chalcopyrite cadmium germanium arsenide, 1 GPa by evGW@r2SCAN -> calculated lowest direct band-gap energy E_dir 0.591 eV; vs experiment: CdGeAs2 (I-42d) at ambient pressure: band gap = 0.57 eV
TaNbCo3Cu [#160] by DFT (r2SCAN) (remark: doubtful: a missing or small moment may come from starting with too little spin, or none) -> density of electronic states g(E) within roughly 0.2 eV on either side of the Fermi level 1.065 states/eV per atom
InTe, sheet, on the lattice of InSe by r2SCAN+D3(BJ) -> CBM depth below vacuum 3.62 eV
TiIr2Ga [Fm-3m] by PET-OMat-S (machine-learned potential) (remark: doubtful: the cell is unstable against strain in DFT) -> C11 -21.72 GPa, C12 325.9 GPa, C44 86.96 GPa
Bi [I4/mmm] by PET-MAD-S 1.6 (machine-learned potential) -> B0 56 GPa; vs experiment: Bi (R-3m): bulk modulus = 31.3 GPa (293 K)
MgVSe2 [C2/m] by DFT (r2SCAN) -> volume per atom 19.6 Å^3/atom
rock-salt vanadium nitride, at the lattice parameters of TiN by PBEsol+SOC -> net magnetic moment μ 0.00 μB per atom
TiIr7 [Fm-3m] by GFN1-xTB (tight binding) -> Hill-averaged shear modulus GH 126.8 GPa, Hill Young's modulus EH 311.9 GPa, C11 328.7 GPa, C12 123.7 GPa, C44 146.3 GPa, ν_VRH 0.229
Ni3AgCuGa3 [#25], +1.5% (100) biaxial strain, out-of-plane dimension fixed by DFT-PBEsol -> density of electronic states g(E) within roughly 0.2 eV on either side of the Fermi level 0.499 states/eV per atom, strain energy 5.348 meV per atom, direction-averaged in-plane stress σip (positive for tension) 4.417 GPa
BeAg2GeTe4 [Ama2] by hybrid DFT (HSE06) -> calculated lowest direct band-gap energy E_dir 0.579 eV
Rh4NiPtAl6 [#12] by hybrid DFT (HSE06) -> formation energy from the elements -1.19 eV/atom
C2H3AgClN [#11], 3 GPa by HSE06+D3 -> calculated band gap Eg 4.32 eV